DFT (r2SCAN) gives rhombohedral NiAgCu4Al2 (R3m) (+1.6% strain applied along the [11-20] axis) a volume of 12.7 Å³/atom.

DFT-PBE gives ceria (ceric oxide) (Fm-3m) a volume of 13.6 Å³/atom. Experiment gives CeO2 (Fm-3m) a volume of 13.19 Å³/atom (295 K, diffraction).

DFT-PBE predicts that tetragonal BaMg4Si3 (P4/mmm) has a volume of 23.0 Å³/atom. Experiment gives it a volume of 22.90 Å³/atom (293 K, diffraction).

SevenNet-l3i5 (machine-learned potential) gives Ta2TiCo9 (P-3m1) (-1.2% uniaxial strain along [0001]) a volume of 11.9 Å³/atom.

DFT (LDA) predicts that orthorhombic CGSe (Pmn21) has a volume of 21.2 Å³/atom. When CuGaSe2 (I-42d) is measured, the volume is 21.76 Å³/atom (293 K, diffraction).

DFT-PBE predicts that IrCo (R-3m) (remark: not the ground state) has a volume of 12.9 Å³/atom.

MACE-MPA-0 (machine-learned potential) gives hexagonal columbium carbide (P-6m2) a volume of 11.8 Å³/atom. Experiment gives NbC (Fm-3m) a volume of 11.16 Å³/atom (diffraction).

DFT-PBEsol predicts that cubic CoAl3 (Pm-3m) (+1.2% strain applied along the [111] axis) has a volume of 13.4 Å³/atom.

DFT-PBEsol predicts that orthorhombic Ba2PbTiO6 (Pmm2) (-2.4% strain applied along the [100] axis) has a volume of 14.2 Å³/atom.

PET-OMat-S (machine-learned potential) predicts that tetragonal Cu2HgGeTe4 (I-42m) (at 4 gigapascals) has a volume of 27.5 Å³/atom.

DFT (r2SCAN) gives cubic Ga3O4 (Fd-3m) (+1.6% strain applied along the [001] axis) a volume of 11.0 Å³/atom.

optB88-vdW gives tetragonal NbMoO5 (I4mm) (at 5 gigapascals) a volume of 17.9 Å³/atom.

DFT-PBEsol gives Mo7Rh (Amm2) a volume of 15.3 Å³/atom.

DFT-PBE predicts that orthorhombic Sr4AuInN2 (Amm2) (+3.6% strain applied along the [100] axis) has a volume of 25.8 Å³/atom.

PET-OMat-S (machine-learned potential) gives Mg3Zn5Se2Te6 (R3m) a volume of 29.7 Å³/atom.

PET-OMat-S (machine-learned potential) gives tetragonal Ca2MgNiO6 (P4/mmm) a volume of 11.6 Å³/atom.

MACE-MPA-0+D3(BJ) (machine-learned potential) predicts that orthorhombic CdHg2ZnTe4 (Pmm2) (-2.4% strain applied along the [001] axis) has a volume of 33.3 Å³/atom.

PET-MAD-S 1.6 (machine-learned potential) predicts that tetragonal ZrGa3 (I4/mmm) has a volume of 17.2 Å³/atom. In experiments on it, the volume is 17.21 Å³/atom (diffraction).

rev-vdW-DF2 predicts that orthorhombic Ge4SSe3 (Pmc21) (-2% strain applied along the [100] axis) has a volume of 22.8 Å³/atom.

PET-MAD-S 1.6 (machine-learned potential) predicts that orthorhombic TaNbW2 (Pmmm) has a volume of 16.9 Å³/atom.

rev-vdW-DF2 predicts that rhombohedral Sn2GeSi7 (R3m) has a volume of 23.6 Å³/atom.

DFT-PBE predicts that orthorhombic Fe3CoPdAu (Amm2) has a volume of 13.4 Å³/atom.

DFT-PBEsol predicts that tetragonal SnSi3 (P-4m2) has a volume of 23.2 Å³/atom.

PBE+U gives orthorhombic MnNiAlO4 (Imma) a volume of 10.4 Å³/atom.

DFT-PBEsol gives thortveitite-type indium pyrosilicate a volume of 12.1 Å³/atom. Experiment gives In2Si2O7 (C2/m) a volume of 11.89 Å³/atom (300 K, diffraction).

PET-OMAD-S (machine-learned potential) gives orthorhombic WGeSi (Cmcm) ((010)-plane biaxial strain: -1%) a volume of 13.9 Å³/atom.

DFT (r2SCAN) predicts that monoclinic Pt3Cd4 (C2/m) ((001)-plane biaxial strain: -1.5%) has a volume of 20.1 Å³/atom.

r²SCAN+rVV10 gives rhombohedral PtSiCSn (R3m) (at 4 gigapascals) a volume of 14.8 Å³/atom.

DFT-PBEsol predicts that orthorhombic MgPbS2 (Pmmn) (-2% strain applied along the [100] axis) has a volume of 21.5 Å³/atom.

PW91 predicts that hexagonal Co2MoVP4 (P-6m2) has a volume of 13.2 Å³/atom.

DFT-PBE predicts that O3-sodium cobalt oxide has a volume of 9.6 Å³/atom.

CHGNet 0.3.0 (machine-learned potential) predicts that tetragonal MgV2O4 (I41/amd) has a volume of 11.3 Å³/atom. Experiment gives MgV2O4 (Fd-3m) a volume of 10.66 Å³/atom (diffraction).